According to rev-vdW-DF2, BaAs<sub>2</sub>O<sub>4</sub> (R-3m, No. 166) has a lowest Γ-point phonon frequency excluding acoustic modes (imaginary reported as negative) of -63.89 cm⁻¹. According to PET-OMAD-S+D3(BJ) (machine-learned potential), C<sub>7</sub>H<sub>13</sub>Cl<sub>2</sub>N (P2<sub>1</sub>2<sub>1</sub>2<sub>1</sub>, No. 19) (at 1 GPa) has an atomic volume of 8 Å³ per atom. Experimentally, C7H13Cl2N (P212121) at ambient pressure has a volume of 9.96 Å³/atom (293 K, diffraction). According to DFT (r2SCAN), ordered Mg<sub>0.5</sub>Zn<sub>0.5</sub>Se (I-42d, No. 122) has a hole effective mass (harmonic mean over directions) of 0.419 m_e. At the DFT-PBEsol level, WRhCoCu (F-43m) (on the lattice of NbRhCoCu) shows a density of states within about 0.2 eV of the Fermi energy of 0.861 states/eV per atom, an average Fermi velocity of 2.013 10⁵ m/s, a DOS spin polarization near E<sub>F</sub> of 30.60 %, a stiffness matrix element C11 of 169.4 GPa, a stiffness matrix element C12 of 244.0 GPa and a stiffness matrix element C44 of 105.5 GPa. According to hybrid DFT (HSE06), RbY2TlSe4 (P-6m2) (+1% biaxial strain in the (11-20) plane) has a computed direct gap E<sub>g</sub>,dir of 3.313 eV, a hole effective mass (harmonic mean over directions) of 0.673 m_e, a strain-induced change in total energy of 1.394 meV atom⁻¹ and an average in-plane stress (σ<sub>xx</sub> + σ<sub>yy</sub>)/2 (tensile > 0) of 0.770 GPa. According to rev-vdW-DF2, ordered Sn<sub>0.5</sub>Ge<sub>0.5</sub>Se (Pm, No. 6) (under uniaxial strain of -1.5% in the [010] direction) has an electron effective mass m* of 0.26 m_e. According to HSE06@PBE, Cd<sub>2</sub>HgZnS<sub>4</sub> (Pm, No. 6) (biaxial ε<sub>∥</sub> = +3%, (001) plane) has a computed direct gap E<sub>g</sub>,dir of 1.526 eV. According to rev-vdW-DF2, ZrSeTe (P-1) has a density ρ of 5.943 g/cm3, a mean nearest-neighbour (NN) spacing of 2.758 Å, a lattice constant a of 3.848 Å, a cell length b of 6.673 Å, a lattice parameter c of 7.461 Å and an average distance from the Zr site to its 9 nearest neighbors of 3.126 Å.